DFT results

| formula | symmetry | system | functional | remark | result | expt. |
|---|---|---|---|---|---|---|
| B2 CoGa | Pm-3m | at 3 GPa | DFT-HSE06 | - | mean atomic volume 11.3 Å^3/atom | CoGa (Pm-3m) at ambient pressure: volume = 11.92 Å³/atom (diffraction) |
| PtNiSi | F-43m | keeping the PtPdSi lattice | WC | doubtful | net magnetization 0.00 μB/atom | - |
| ordered ZnS0.75Te0.25 | Amm2 | - | DFT-PBEsol | without LO-TO splitting | highest phonon wavenumber at q = 0 (without LO–TO splitting) 307 1/cm | - |
| Ti3Pt3Pb2Si | P3m1 | keeping the Ti3Pt3Ge2Si lattice | DD-RSH-CAM | - | calculated Eg^dir 1.567 eV | - |
| WMoCSi | Pmm2 | - | PET-MAD-S 1.6 (machine-learned potential) | - | G_VRH 97.96 GPa; VRH-averaged elastic modulus E 261.2 GPa; isotropic Poisson ratio (VRH) 0.333; longitudinal sound speed in the polycrystalline material 6.175 km s⁻¹; aggregate shear-wave velocity VS 3.087 km s⁻¹; Debye temperature from elastic constants 439.4 K | - |
| Cu2Sb-type MnAlGe | P4/nmm | (110) plane strained biaxially by +2% | DFT-r2SCAN | - | mean atomic volume 15.3 Å^3/atom | unstrained MnAlGe (P4/nmm): volume = 15.15 Å³/atom (diffraction) |
| W2TiMoTe8 | P-6m2 | +1.5% uniaxial strain along [11-20] | rVV10 | - | mean atomic volume 27.2 Å^3/atom | - |
| FeCoNi2 | P4/mmm | (001) plane strained biaxially by -2% | r²SCAN+SOC | - | net magnetization 1.46 μB/atom | - |
| LaPt3Al2 | P6/mmm | - | optB88-vdW | - | mean atomic volume 18.5 Å^3/atom | - |
| ordered InP0.2Sb0.8 | R3m | (0001) plane strained biaxially by +1.5% | DFT-r2SCAN | - | lattice parameter along the a axis 4.615 Å; c lattice constant 55.24 Å; volumetric mass density 5.339 g/cm^3; average nearest-neighbor distance ⟨dNN⟩ 2.769 Å; distance from indium to the closest atom in its first coordination shell 2.567 Å; distance from indium to the furthest atom in its first coordination sphere 2.847 Å | - |
| Ga5Al3TeSe7 | P3m1 | (0001) plane strained biaxially by -1.5% | PET-OMat-S+D3(BJ) (machine-learned potential) | - | frequency of the lowest Γ-point optical mode (negative values denote imaginary frequencies) 12.45 1/cm | - |
| NiAs-type PtSn | - | - | SG4 | - | mean atomic volume 19.9 Å^3/atom | volume = 19.81 Å³/atom (diffraction) |